| Formula | Symmetry | System | Functional | Remark | Result | experimental value |
|---|---|---|---|---|---|---|
| α-CaN₂Si | - | - | MS2 | - | formation energy -1.3 eV per atom | - |
| TlSe-type STl | - | - | BEEF-vdW | - | formation energy -0.2 eV per atom | formation enthalpy = -52.72 kJ/mol, or -0.2732 eV/atom (298 K) |
| rock-salt ClNa | Fm-3m, cubic | - | GGA-PBE | without LO-TO splitting | highest zone-center phonon frequency 151 cm⁻¹ | ClNa (Fm-3m): highest zone-centre phonon = 164 cm⁻¹ (film, far-infrared transmission) |
| chalcopyrite CdP₂Sn | I-42d, tetragonal | lattice parameters and atomic positions from r2SCAN+rVV10 | evGW0 | - | calculated band gap 1.2 eV | band gap = 1.17 eV |